Simulation summary

HSE06@PBE run on calcium fluoride (CaF₂) (space group Pmc2₁, #26) finished: theoretical E_g^dir = 8.972 eV [lab value: CaF2 (Fm-3m): smallest direct gap = 12.1 eV (far-UV reflectance)]
PBEsol run on MnCoNi6 (space group P4/mmm) finished: lattice parameter a = 3.486 Å, c = 7.003 Å, theoretical density = 9.095 g/cc, average nearest-neighbor distance = 2.448 Å, minimum distance from Mn to its nearest neighbors = 2.465 Å, distance from Mn to its farthest first-shell neighbor = 2.498 Å
r2SCAN run on ordered HgSe₀.₄Te₀.₆ (space group Cm, #8), on the lattice of Cd5Se2Te3 finished: average nearest-neighbor distance = 2.728 Å, Hg-site bond length averaged over the 4 nearest neighbours = 2.768 Å
r2SCAN run on BaLaCoO4 (space group Aea2) finished: theoretical lowest unoccupied minus highest occupied band energy on the Brillouin-zone sampling grid (can exceed the band gap, 0 if smaller than 0.1 eV) = 0.78 eV
PBE run on AlBP₂ (space group R3m, #160) finished: theoretical energy gap = 0.6 eV
PBEsol run on MgTe₃Zn₂ (space group Cm, #8), +2% uniaxial strain along [100] finished: elastic strain energy = 1.826 meV atom⁻¹, uniaxial normal stress (compression negative) = 0.991 GPa
PBE+D3(BJ) run on AsB₂Sb (space group P4̄m2, #115) finished: bulk elastic modulus = 116 GPa
PBE run on ordered InGa₀.₅Al₀.₅S₃ (space group R3, #146) finished: electron effective mass = 0.09 mₑ